Computed values

Calculations on ScIr2 (P63/mmc) with r²SCAN, harmonic yield a lowest optical phonon at Γ (negative if imaginary) by r2SCAN of -25 cm⁻¹, a highest phonon at Γ without the LO shift by r2SCAN of 256 cm⁻¹, a lowest phonon among the waves that double the cell (negative if imaginary) by r2SCAN of -23 cm⁻¹, a most imaginary phonon (negative, or 0 if there is none) by r2SCAN of -25 cm⁻¹ and a top of the phonon spectrum by r2SCAN of 256 cm⁻¹.

Calculations on hexagonal-diamond Ge (P6₃/mmc, no. 194) with r²SCAN, harmonic yield a lowest optical phonon at Γ (negative if imaginary) by r2SCAN of 59 cm⁻¹, a highest phonon at Γ without the LO shift by r2SCAN of 295 cm⁻¹, a lowest phonon among the waves that double the cell (negative if imaginary) by r2SCAN of 53 cm⁻¹, a most imaginary phonon (negative, or 0 if there is none) by r2SCAN of 0 cm⁻¹, a top of the phonon spectrum by r2SCAN of 295 cm⁻¹ and a mean phonon frequency by r2SCAN of 191 cm⁻¹. When Ge (P63/mmc) is measured, the highest zone-centre phonon is 299 cm⁻¹ (4-layer polytype, powder, Raman).

With r²SCAN, harmonic, we obtain for BMoNZr (Cmcm, no. 63) a lowest optical phonon at Γ (negative if imaginary) by r2SCAN of 145 cm⁻¹, a highest phonon at Γ without the LO shift by r2SCAN of 640 cm⁻¹, a lowest phonon among the waves that double the cell (negative if imaginary) by r2SCAN of 78 cm⁻¹, a most imaginary phonon (negative, or 0 if there is none) by r2SCAN of 0 cm⁻¹, a top of the phonon spectrum by r2SCAN of 680 cm⁻¹ and a mean phonon frequency by r2SCAN of 383 cm⁻¹.

Calculations on F₂Sr (P6̄2m, no. 189) with r²SCAN, harmonic yield a lowest optical phonon at Γ (negative if imaginary) by r2SCAN of 64 cm⁻¹, a highest phonon at Γ without the LO shift by r2SCAN of 392 cm⁻¹, a lowest phonon among the waves that double the cell (negative if imaginary) by r2SCAN of 61 cm⁻¹, a most imaginary phonon (negative, or 0 if there is none) by r2SCAN of 0 cm⁻¹, a top of the phonon spectrum by r2SCAN of 415 cm⁻¹ and a mean phonon frequency by r2SCAN of 213 cm⁻¹. As measured, F2Sr (fluorite, Fm-3m) has a highest zone-centre phonon of 383 cm⁻¹ (300 K).

Calculations on Au₂ScZn (Fm3̄m, no. 225) (at: X) with r²SCAN, harmonic yield a lowest optical phonon at Γ (negative if imaginary) by r2SCAN of 70 cm⁻¹, a highest phonon at Γ without the LO shift by r2SCAN of 215 cm⁻¹, a lowest phonon among the waves that double the cell (negative if imaginary) by r2SCAN of 15 cm⁻¹, a most imaginary phonon (negative, or 0 if there is none) by r2SCAN of 0 cm⁻¹, a top of the phonon spectrum by r2SCAN of 223 cm⁻¹ and a mean phonon frequency by r2SCAN of 111 cm⁻¹.

Calculations on As₃O₁₂Rb₃Y₂ (C2/c, no. 15) with r²SCAN, harmonic yield a lowest optical phonon at Γ (negative if imaginary) by r2SCAN of -32 cm⁻¹, a highest phonon at Γ without the LO shift by r2SCAN of 902 cm⁻¹, a lowest phonon among the waves that double the cell (negative if imaginary) by r2SCAN of -32 cm⁻¹, a most imaginary phonon (negative, or 0 if there is none) by r2SCAN of -32 cm⁻¹ and a top of the phonon spectrum by r2SCAN of 913 cm⁻¹.

With r²SCAN, harmonic, we obtain for perovskite BaZrS3 (Pnma) (element: Ba) a lowest optical phonon at Γ (negative if imaginary) by r2SCAN of 50 cm⁻¹, a highest phonon at Γ without the LO shift by r2SCAN of 369 cm⁻¹, a lowest phonon among the waves that double the cell (negative if imaginary) by r2SCAN of 29 cm⁻¹, a most imaginary phonon (negative, or 0 if there is none) by r2SCAN of 0 cm⁻¹, a top of the phonon spectrum by r2SCAN of 377 cm⁻¹ and a mean phonon frequency by r2SCAN of 184 cm⁻¹.

Calculations on MgReN3 (Cmme) with r²SCAN, harmonic yield a lowest optical phonon at Γ (negative if imaginary) by r2SCAN of -42 cm⁻¹, a highest phonon at Γ without the LO shift by r2SCAN of 1206 cm⁻¹, a lowest phonon among the waves that double the cell (negative if imaginary) by r2SCAN of -32 cm⁻¹, a most imaginary phonon (negative, or 0 if there is none) by r2SCAN of -42 cm⁻¹ and a top of the phonon spectrum by r2SCAN of 1219 cm⁻¹.